How well do first-principles methods describe DyGa (Cmcm)?

Volume. Experiment gives 24.02 Å³/atom (diffraction). Calculations give 23.33 Å³/atom with r2SCAN+rVV10, 23.63 Å³/atom with DFT (r2SCAN) and 24.02 Å³/atom with DFT (PBE).